With PBE+D3(BJ), we obtain for In2Ga6Se5S3 (P3m1) (-1.6% uniaxial strain along [11-20]) a volume of 24.3 A^3/atom. With DFT (PBE), we obtain for normal spinel Zn2SnO4 (Fd-3m) a volume of 12.0 A^3/atom. Calculations on CdZn2Ga2O6 (R3m) with DFT (PBEsol) yield a volume of 11.8 A^3/atom. Calculations on tetragonal CaCu2SnSe4 (#82) with DFT (PBEsol) yield a volume of 25.4 A^3/atom. Calculations on Al3Cu5 (P2/m) with SevenNet-0 (machine-learned potential) yield a volume of 12.8 A^3/atom. With DFT (PBE), we obtain for monoclinic LaPb2TaO6 (#12) a volume of 15.9 A^3/atom. With SevenNet-l3i5 (machine-learned potential), we obtain for MgZn3Cd2O6 (Cm) (+1% biaxial strain in the (100) plane) a volume of 13.9 A^3/atom. Calculations on monoclinic ordered Na0.5Li0.5BiHf2O6 (#6) with DFT (PBEsol) yield a volume of 12.7 A^3/atom. Calculations on Ga5N4Sb (I-4m2) with GFN1-xTB (tight binding) (remark: doubtful: it relaxed to a cell whose proportions differ from the given one's by over 8%) yield a volume of 15.4 A^3/atom. With MACE-MPA-0 (machine-learned potential), we obtain for tetragonal ordered Ba0.5Ca0.5TaO3 (#121) a volume of 13.4 A^3/atom. With PBE+D3, we obtain for trigonal SrBiSbO6 (#149) (pressurized to 20 GPa) a volume of 13.3 A^3/atom. Calculations on cubic zinc sulfide (pressurized to 4 GPa) with MACE-MPA-0 (machine-learned potential) yield a volume of 19.2 A^3/atom. Experimentally, ZnS (F-43m) at ambient pressure has a volume of 19.78 Å³/atom (diffraction). Calculations on tetragonal indium bismuthide (InBi) (#129) (+2.4% [001] uniaxial strain) with DFT (PBE) yield a volume of 31.6 A^3/atom. Experimentally, unstrained InBi (P4/nmm) has a volume of 29.88 Å³/atom (diffraction). Calculations on NaLi2Sb (Fm-3m) with DFT (PBEsol) yield a volume of 19.6 A^3/atom. With DFT (PBE), we obtain for cubic calcium metatantalate (CaTa2O6) (#225) a volume of 13.9 A^3/atom. Measurements on CaTa2O6 (Pnma) find a volume of 12.41 Å³/atom (diffraction). Calculations on hexagonal Co2AgPd (#187) (-0.8% [1-100] uniaxial strain) with EAM (force field) yield a volume of 13.7 A^3/atom.